Experimentally, Ga2AlN3 (alloy, P63mc) has a band gap of 4.09 eV (film, photoluminescence peak). According to DFT (PBEsol), a neutral N monovacancy (VN) (site 6 of 6) in monoclinic Ga$_2$AlN$_3$ in Pm (24 atoms/cell) has a calculated widest gap near the Fermi level of 1.637 eV and a calculated gap between filled and empty levels of 0.000 eV. According to HSEsol, the (100) face of tetragonal In$_2$GeSTe$_2$ in I4mm (t$_{film}$ = 8.4 Å) (remark: doubtful: this k-mesh is coarse for a metal) has an ionization potential of 4.64 eV. At the DFT (PBEsol) level, S replacing Cl (SCl) in cubic K$_4$MnCl$_6$ in Im$\bar{3}$m (1 out of 18) shows a substitution energy of 2.00 eV. According to WC, a (100) film of Sc4SiPS2 (about 10 Å thick, with In for the outermost Sc) (remark: doubtful) has a density of states within about 0.2 eV of the Fermi level of 0.203 states/eV per atom.